First-principles data

According to MACE-MPA-0 (machine-learned potential), PtAl2 (I4/mmm) has a mean atomic volume of 15.3 Å^3/atom. As measured, PtAl2 (Fm-3m) has a volume of 17.20 Å³/atom (diffraction).
At the EAM (force field) level, orthorhombic CoPt6Fe5 (Cmmm) shows a mean atomic volume of 12.8 Å^3/atom.
At the r2SCAN level, SrScS2 (P4/mmm) shows a mean atomic volume of 22.4 Å^3/atom.
According to r2SCAN, hexagonal FeTe (P6_3/mmc) has a mean atomic volume of 20.0 Å^3/atom. Measurements on it find a volume of 17.67 Å³/atom (diffraction).
At the HISS level, MAX-phase Zr2InN ((0001) plane strained biaxially by -1.6%) shows a mean atomic volume of 16.9 Å^3/atom.
At the SevenNet-l3i5 (machine-learned potential) level, PtPd (Pmmn) shows a mean atomic volume of 15.5 Å^3/atom.
According to PBEsol, Sc2CoNiZn2 (Pmna) has a mean atomic volume of 14.4 Å^3/atom.
According to PBEsol, monoclinic Mg2Zn4Se5Te (Cm) has a mean atomic volume of 24.6 Å^3/atom.
According to PBEsol, trigonal BaLuP2O8 (P-3m1) has a mean atomic volume of 15.5 Å^3/atom.
According to HSE06, rhombohedral RbYbSe2 (R-3m) (remark: doubtful: two programs disagree under PBEsol) has a mean atomic volume of 29.6 Å^3/atom.
According to PBEsol, tetragonal LuNiGa5 (P4/mmm) ((001) plane strained biaxially by +4.5%) has a mean atomic volume of 17.4 Å^3/atom.
According to r2SCAN, tetragonal AgCrRh2 (P4/mmm) (remark: doubtful: a missing or small moment may come from starting with too little spin, or none) has a mean atomic volume of 14.0 Å^3/atom.